Computed values

Task: estimate the GGA-PBEsol result for monoclinic K6H4IBr (space group C2/m).
Answer: shear modulus (VRH average) 8.22 GPa, Hill-averaged Young's modulus 20.36 GPa, ν_H 0.238, longitudinal wave velocity of the polycrystalline aggregate 3.286 km s⁻¹ and transverse sound velocity v_t of the polycrystalline aggregate 1.925 km s⁻¹

Task: estimate the GGA-PBEsol result for Mg3CdO4 (space group Pmmm) (-0.75% uniaxial strain along [100]).
Answer: strain energy per atom 0.453 meV/atom and σ_uniaxial (tensile > 0) -1.869 GPa

Q: What does DD-RSH-CAM give for orthorhombic ordered Sr0.5Ca0.5O (space group Pnma)?
A: The calculated minimum vertical band gap is 6.105 eV.

Q: What does LAK give for tetragonal TiLaO (space group P4/nmm)?
A: The ΔE_f is -2.00 eV/atom.

Q: What does r²SCAN give for monoclinic Cd2SnTl2Te4 (space group C2/m)?
A: The calculated minimum vertical band gap is 1.285 eV.

Task: estimate the GGA-PBEsol result for orthorhombic Ni2As (space group Immm).
Answer: bulk modulus B_0 125 GPa

Q: What does GGA-PBEsol give for hexagonal PdCaP (space group P6_3/mmc)?
A: The ΔE_f is -1.05 eV/atom.

Q: What does M05-2X give for hexagonal GaRbPH (space group P6_3mc) (keeping the RbAlPH lattice)?
A: The calculated E_g is 4.75 eV.

Task: estimate the WC result for Ni2AuGa (space group P4/mmm).
Answer: mean density of states in a window of roughly ±0.2 eV centred on E_F 0.487 states/eV per atom and mean carrier speed at the Fermi energy 2.096 10⁵ m/s

Q: What does MACE-MPA-0 (machine-learned potential) give for TiO2 (space group Ibam)?
A: The average volume per atom is 20.3 A^3/atom.
When TiO2 (P42/mnm) is measured, the volume is 10.39 Å³/atom (diffraction).

Task: estimate the r²SCAN+rVV10 result for orthorhombic stannous oxide (SnO) (space group Pmn2_1).
Answer: average volume per atom 19.0 A^3/atom
In the lab, SnO (P4/nmm) shows a volume of 17.46 Å³/atom (diffraction).

Task: estimate the N12 result for B2Al5As4Sb3 (space group R3m).
Answer: shear modulus (VRH average) 39.84 GPa, Hill-averaged Young's modulus 100.8 GPa, elastic modulus C11 118.9 GPa, elastic modulus C12 43.52 GPa, elastic modulus C13 41.33 GPa and elastic modulus C33 160.4 GPa

Q: What does r²SCAN give for tetragonal SnZn2SiAs4 (space group I-4)?
A: The average volume per atom is 23.3 A^3/atom.

Task: estimate the r²SCAN result for trigonal InSrP (space group P3m1).
Answer: calculated E_g 0.80 eV

Task: estimate the r²SCAN result for NbW3 (space group Fm-3m).
Answer: unit-cell edge length a 6.395 angstrom, D_calc 16.37 g/cm3, ⟨d_NN⟩ 2.769 angstrom and minimum nearest-neighbour distance for W 2.769 angstrom

Task: estimate the GGA-PBEsol result for orthorhombic VK2I3F (space group Immm).
Answer: average volume per atom 30.5 A^3/atom

Q: What does GGA-PBEsol give for rhombohedral Co3VTa2 (space group R-3m)?
A: The ΔE_f is -0.31 eV/atom.

Q: What does GGA-PBEsol give for Na2ThP2 (space group P-3m1)?
A: The average volume per atom is 24.0 A^3/atom.

Q: What does GGA-PBEsol give for cubic Zn4WTi (space group F-43m) (remark: without LO-TO splitting)?
A: The highest Γ-point phonon frequency is 365 cm^-1.

Q: What does HSE give for rhombohedral Bi6O8S (space group R-3)?
A: The calculated E_g is 2.85 eV.

Q: What does r²SCAN give for tetragonal Ba2Sb (space group I4/mmm) (-0.5% [110] uniaxial strain)?
A: The calculated E_g is 0.00 eV.

Q: What does r²SCAN give for rhombohedral CdPb4STe4 (space group R-3m) (P = 6 GPa)?
A: The dilatation ΔV/V is -9.691 %.

Q: What does r²SCAN give for CsNaMg2P2 (space group P4mm)?
A: The average volume per atom is 27.2 A^3/atom.

Q: What does BEEF-vdW give for orthorhombic InPt2Mg (space group Pmm2)?
A: The lowest zone-centre optic mode frequency (negative when imaginary) is 20.64 cm^-1.

Q: What does r²SCAN give for orthorhombic ordered Si0.5Ge0.125Sn0.375 (space group Pmm2) (remark: without LO-TO splitting)?
A: The highest Γ-point phonon frequency is 429 cm^-1.

Q: What does DD-PBE0+SOC give for monoclinic ZnTeO4 (space group P2/c)?
A: The calculated minimum vertical band gap is 3.834 eV.

Task: estimate the MACE-MPA-0 (machine-learned potential) result for tetragonal MgAuCa2 (space group P4/mmm).
Answer: bulk modulus B_0 30 GPa

Q: What does r²SCAN give for monoclinic ScYC (space group P2/m)?
A: The ΔE_f is -0.53 eV/atom.

Task: estimate the LDA result for orthorhombic Ru4Sc2BCSi2 (space group Amm2).
Answer: average volume per atom 12.9 A^3/atom

Q: What does r²SCAN give for tetragonal InAgMg2Se4 (space group I-42m) ((100) in-plane biaxial strain of +1.5%)?
A: The low-frequency dielectric constant is 8.3.

Q: What does HSE give for In3AlAs3Sb (space group Pmm2) (at 0.5 GPa)?
A: The calculated E_g is 0.53 eV.

Task: estimate the LDA result for monoclinic TiSnHfSe6 (space group Cm) (remark: doubtful: it includes the strain energy of another functional's geometry).
Answer: mixing enthalpy with respect to C2/m Hf2TiSe6 and C2/m Sn2TiSe6 9.120 meV/atom